Computed values

* tetragonal KGaTe2 (space group I-42d, #122): r2SCAN+rVV10 cell volume per atom 35.2 Å3/atom
* monoclinic YSbS3 (space group P21/m, #11): r2SCAN+D4 cell volume per atom 24.8 Å3/atom
* tetragonal Cu2HgO2 (space group P43212, #96): r2SCAN cell volume per atom 13.7 Å3/atom
* monoclinic TiTe3 (space group P21/m, #11): r2SCAN+rVV10 cell volume per atom 27.2 Å3/atom
* cubic Cs2InAlF6 (space group Fm-3m, #225): HSE06 cell volume per atom 18.8 Å3/atom
* Fe3Pt4Cu (space group P4/mmm): r2SCAN cell volume per atom 13.8 Å3/atom
* trigonal CaSnTeO6 (space group P312, #149): r2SCAN cell volume per atom 13.4 Å3/atom
* Ca3UO6 (space group P21/c): HSE06 cell volume per atom 14.1 Å3/atom [measured: Ca3UO6 (P21): volume 14.16 Å³/atom (diffraction)]
* trigonal Mg2Al2Se4S (space group P-3m1, #164): vdW-DF3-opt2 cell volume per atom 22.6 Å3/atom
* Na2TiGeO5 (space group P4/nmm): r2SCAN cell volume per atom 12.6 Å3/atom [measured: volume 12.71 Å³/atom (diffraction)]
* hexagonal Ta2MnFe3 (space group P63/mmc, #194): r2SCAN cell volume per atom 13.5 Å3/atom
* monoclinic SiC2N6H12F6 (space group C2/m, #12): r2SCAN+D4 cell volume per atom 9.0 Å3/atom [measured: volume 9.50 Å³/atom (293 K, diffraction)]